(11-20)-oriented BaZn2Al surface (R-3m, No. 166), 6.6 Å slab / PBEsol / WF: 3.38 eV
Mo4ReS9Te (Cm, No. 8), freestanding sheet, 2 layers thick / r²SCAN+D3(BJ) (remark: doubtful) / WF: 4.00 eV
(10-10)-oriented Mg3Y3Ir2Au surface (P-62m, No. 189), 6.4 Å slab / HSE06 / WF: 3.19 eV
SrMgAu2Ge2 (P-3m1), (11-20) surface, 6.6 Å film / r2SCAN / WF: 3.56 eV
ScHfAu4, (010)-cut slab, ~9 Å thick ({100} of the parent tetragonal lattice), outermost Au replaced by Pt / HSE06 / WF: 4.16 eV
(110)-oriented YSc2Al surface (P4mm, No. 99), 9.4 Å slab / PBEsol / WF: 3.18 eV
(001)-oriented Zr2BN surface (Cmcm, No. 63), 4.8 Å slab / PBEsol / WF: 3.39 eV
TiHfTaSe6 (Cm, No. 8), freestanding sheet, thickness 1 layer / optB88-vdW / WF: 5.24 eV
(11-20)-oriented Mn3Fe2Co2 surface (R3m, No. 160), 3.6 Å slab / HSE06 (remark: doubtful) / WF: 3.53 eV
IrNi3Se8 (P-3m1), sheet, 3 layers / MS-PBEl / WF: 5.09 eV
(110)-oriented Au3In2Bi2 surface (C2/m, No. 12), 4.1 Å slab / HSE06 (remark: doubtful: the cells may differ in a second way, such as a distortion that only some of them made, so their differences needn't come from the stated change) / WF: 4.34 eV
(001)-oriented NbPt8 surface (I4/mmm, No. 139), 3.9 Å slab / rMS-RPBEl / WF: 5.47 eV
(11-20)-oriented CePdSb surface (P63/mmc, No. 194), 9.1 Å slab / r2SCAN / WF: 3.70 eV
(100)-oriented Au2Al surface (Pnma, No. 62), 6.8 Å slab / PBEsol / WF: 4.67 eV
LaFe2C2 (Fddd), (010) surface, 8.5 Å film / OFR2 / WF: 3.15 eV
(101)-oriented Sc3Ru2Ga surface (P4/mmm, No. 123), 12.2 Å slab / PBEsol / WF: 3.80 eV
Y3PTe2, (10-10)-cut slab, ~11 Å thick, indexed on the ordered crystal's axes, outermost Te replaced by S / PBEsol / WF: 3.17 eV
NiAl4 (I4/mmm), (110) surface, 3.9 Å film / optB86b-vdW / WF: 4.59 eV
(110)-oriented gamma-BeCu surface, 15.1 Å slab / r²SCAN+D4 / WF: 5.14 eV
(010)-oriented Sc5ZrN6 surface (C2/m, No. 12), 9.5 Å slab / HSE06 / WF: 2.17 eV
(110)-oriented NbRu2RhAl2 surface (P4mm, No. 99), 8.6 Å slab / r2SCAN / WF: 4.61 eV
linzhiite (iron disilicide), (001) face, 15.3 Å slab / LDA / WF: 5.65 eV [expt.: FeSi2 (Cmce): work function = 4.7 eV (film, ultraviolet photoelectron spectroscopy)]
RuPt3 (P4/mmm), (110) surface, 7.7 Å film / HSE06 / WF: 5.56 eV
(11-20)-oriented Zr4CSb2As surface (P-3m1, No. 164), 7.2 Å slab / HSE06 / WF: 4.07 eV